First-principles data

We ran r2SCAN meta-GGA on BaEu2Si3O10 (P21/m) and found that its b-axis electron effective mass is 23 m_e and its electron effective mass along a direction 5° from [001] is 38 m_e.
We ran r2SCAN+rVV10 shifted to the HSE06 gap on C₄H₁₀I₃NZr (P1̄) and found that its RI at 589 nm (vibration direction 43° from b) is 2.01, its refractive index at 589 nm in a direction 10° from the a axis is 2.11 and its refractive index at 589 nm at 45° to the c axis is 2.15.
When MgCo₃(P₂O₇)₂ (P2₁/c) is calculated with r2SCAN+U, the avg. Bader charge (Mg) is 1.81 e, the avg. Bader charge (Co) is 1.48 e, the avg. Bader charge (P) is 3.88 e and the avg. Bader charge (O) is -1.56 e.
We ran r2SCAN meta-GGA on Zr2Ru5SnSi2 (P4/mbm) and found that its 4d orbital population per Zr atom (occupied states) is 2.8, its band center ε_4d − E_F of occupied Zr states is -2.73 eV, its 4d orbital population per Ru atom (occupied states) is 7.5, its band center ε_4d − E_F of occupied Ru states is -2.75 eV, its 5s orbital population per Sn atom (occupied states) is 1.2 and its band center ε_5s − E_F of occupied Sn states is -8.56 eV.
When the sodium lithium niobium oxide NaLi₃Nb₄O₁₂ (Im3̄) is calculated with HSE06 hybrid DFT, the calculated band gap is 3.81 eV.
When Rb2HfSi2O7 (P21/m) is calculated with r2SCAN meta-GGA, the avg. Bader charge (Rb) is 0.87 e, the avg. Bader charge (Hf) is 2.82 e, the avg. Bader charge (Si) is 3.32 e and the avg. Bader charge (O) is -1.60 e.
We ran r2SCAN meta-GGA on ScAuAl2 (Cmcm) and found that its ΔE_f is -0.62 eV atom⁻¹.
We ran r2SCAN meta-GGA on Co₂CuAl₃ intermetallic (P4/mmm) (remark: With all its spins parallel, the crystal lies 6.1 meV per spin above this order in r2SCAN, which is far less than in the model. So its spins don't follow the model, and none of these values can be relied on) and found that its average spin moment per Co atom including induced moments is 0.51 μB.
We ran r2SCAN meta-GGA on Ti₆Si₂B (P6̄2m) and found that its shear modulus μ is 112 GPa, its elastic modulus (E) is 271 GPa, its Poisson ratio is 0.21, its volumetric mass density is 4.48 g/cm^3, its bulk modulus is 157 GPa and its Ranganathan–Ostoja-Starzewski anisotropy index is 0.16.
When Ba₃Al₂Sn₃ intermetallic (Cmcm) is calculated with r2SCAN meta-GGA, the unscreened free-electron (Drude) plasma energy is 1.64 eV, the smallest principal Drude plasma energy ħω_p is 1.08 eV, the position of the lowest plasmon resonance is 10.79 eV, the solar absorptance of an opaque sample is 52 %, the fraction of daylight transmitted by a 10-nm-thick film is 23 % and the hyperbolic bandwidth is 0.00 eV.
We ran r2SCAN meta-GGA on Ti₂Nb₃Cu₂ intermetallic (C2/m) and found that its V_zz at the Ti nucleus is -0.21 ×10²¹ V/m², its Ti quadrupolar asymmetry parameter η_Q is 0.39, its magnitude of C_Q(Ti) is 1.24 MHz, its highest zero-field quadrupole resonance frequency of the Ti nuclei is 0.262 MHz, its V_zz at the Cu nucleus is -1.81 ×10²¹ V/m² and its Cu quadrupolar asymmetry parameter η_Q is 0.95.
We ran r2SCAN meta-GGA on BaLa₄ intermetallic (I4/mmm) and found that its distance between nearest lanthanum atoms is 3.72 angstrom and its distance between nearest barium atoms is 3.82 angstrom.
We ran r2SCAN meta-GGA on Ti₈IrPd₃ intermetallic (P4/mmm) and found that its σ_abs/V for a small spherical nanoparticle in water at λ = 400–700 nm is 14 μm²/μm³ and its σ_abs/V for a small spherical nanoparticle in water at λ = 700–1350 nm is 3.9 μm²/μm³.
We ran r2SCAN+U on Fr2KMoF6 (Fm-3m) and found that its ΔE_f is -3.00 eV atom⁻¹.
In the lab, Pb5Ga3F19 (I4cm) shows a volume of 14.15 Å³/atom (298 K, diffraction). We ran r2SCAN meta-GGA on Pb5Ga3F19 (I4cm) and found that its cell volume per atom is 14.5 A^3/atom.
When CaZrO3 (Pbam) is calculated with r2SCAN meta-GGA, the 4d orbital population per Zr atom (occupied states) is 1.8, the occupied Zr 4d band center relative to the valence band maximum is -2.67 eV, the 2p orbital population per O atom (occupied states) is 5.1 and the occupied O 2p band center relative to the valence band maximum is -1.58 eV.
We ran r2SCAN+rVV10 shifted to the HSE06 gap on the rubidium potassium sodium arsenide RbK₃Na₂As₂ (P3m1) and found that its calculated optical absorption onset relative to E_g is 0.22 eV, its direct optical absorption onset E_onset at 10 μm⁻¹ is 2.06 eV, its direct absorption coefficient at 589 nm is 11 per μm and its ideal PCE at 0.5 μm absorber thickness (direct transitions only) is 21.4 %.
When the francium platinum phosphide FrPtP (P2₁/c) is calculated with r2SCAN+rVV10, the solar absorptance of an opaque sample is 63 %, the fraction of daylight transmitted by a 10-nm-thick film is 50 %, the hyperbolic bandwidth is 0.00 eV and the mean imaginary part of the interband dielectric function from 800 to 2500 nm is 14.
We ran r2SCAN meta-GGA on Cr₅Ir intermetallic (Cmmm) and found that its reflectance at 450 nm is 51 %, its reflectance at 550 nm is 52 %, its reflectance at 633 nm is 55 % and its reflectance at 650 nm is 57 %.
When the 193Ir nuclear gamma resonance (NGR) spectrum of Ba₂Ir₂Al₃ intermetallic (C2/m) is calculated with r2SCAN meta-GGA, the Ir IS vs. Ir metal is 0.92 mm/s.
We ran r2SCAN meta-GGA on ordered In₀.₅Ga₃.₅Sn (Cmmm) and found that its ρλ along the worst axis is 12.9 ×10⁻¹⁶ Ω m².
When AcB₂O₄Br (P1̄) is calculated with r2SCAN meta-GGA, the m_e* (DOS) is 3.1 m_e, the N_c at room temperature is 1.4e+20 cm^-3, the splitting between the lowest and second-lowest conduction bands is 0.01 eV, the hole effective mass is 1.8 m_e, the density of states effective mass of holes is 6.0 m_e and the VB effective density of states at room temperature is 3.7e+20 cm^-3.
When the 189Os nuclear gamma resonance (NGR) spectrum of sodium lanthanum osmium iodide NaLa₆OsI₁₂ (R3̄) is calculated with r2SCAN+rVV10, the isomer shift δ at the Os site referred to the iridium-189 source is -3.11 mm/s.
We ran r2SCAN meta-GGA on Ca₂Pd₂Cd intermetallic (Immm) and found that its V_zz at the Ca nucleus is -1.89 ×10²¹ V/m², its Ca quadrupolar asymmetry parameter η_Q is 0.89, its magnitude of C_Q(Ca) is 1.86 MHz, its highest zero-field quadrupole resonance frequency of the Ca nuclei is 0.365 MHz, its V_zz at the Pd nucleus is 10.1 ×10²¹ V/m² and its Pd quadrupolar asymmetry parameter η_Q is 0.92.
We ran r2SCAN+rVV10 shifted to the HSE06 gap on C₈H₅Cl₂NO₂S₄ (P1̄) and found that its RI at 589 nm (vibration direction 36° from b) is 1.86, its refractive index at 589 nm in a direction 43° from the a axis is 1.90 and its refractive index at 589 nm at 12° to the c axis is 2.43.
When CoNi14Ru (Amm2) is calculated with r2SCAN meta-GGA, the 3d orbital population per Co atom (occupied states) is 7.7, the band center ε_3d − E_F of occupied Co states is -2.94 eV, the 3d orbital population per Ni atom (occupied states) is 8.8, the band center ε_3d − E_F of occupied Ni states is -2.36 eV, the 4d orbital population per Ru atom (occupied states) is 7.5 and the band center ε_4d − E_F of occupied Ru states is -3.22 eV.
We ran r2SCAN+rVV10 on the cesium beryllium protactinium sulfide CsBePaS₄ (P2₁/m) and found that its V_zz at the Cs nucleus is 6.78 ×10²¹ V/m², its Cs quadrupolar asymmetry parameter η_Q is 0.83, its magnitude of C_Q(Cs) is 0.562 MHz, its highest zero-field quadrupole resonance frequency of the Cs nuclei is 0.112 MHz, its V_zz at the Be nucleus is -0.125 ×10²¹ V/m² and its Be quadrupolar asymmetry parameter η_Q is 0.87.
We ran r2SCAN meta-GGA on the strontium gold germanide Sr₃Au₃Ge₂ (Cmcm) and found that its ρλ along the worst axis is 319 ×10⁻¹⁶ Ω m².
When YAu₃Ga₂ intermetallic (C2/m) is calculated with r2SCAN meta-GGA, the calculated energy gap including spin-orbit interaction is 0.00 eV.
When KLiB2Br8 (R-3) is calculated with HSE06 hybrid DFT, the calculated direct gap E_g^dir is 5.97 eV, the calculated energy gap including spin-orbit interaction is 5.82 eV and the calculated spin-orbit-corrected direct band-gap energy is 5.91 eV.
When MnAg₂Au₆ intermetallic (C2/m) is calculated with r2SCAN meta-GGA, the μ_0M_s is 0.33 T and the spin polarization at the Fermi level is -4 %.
When ordered Hf₀.₅Zr₀.₅O₂ (I4₁md) is calculated with r2SCAN meta-GGA, the valence-band separation E_v1 − E_v2 is 0.45 eV.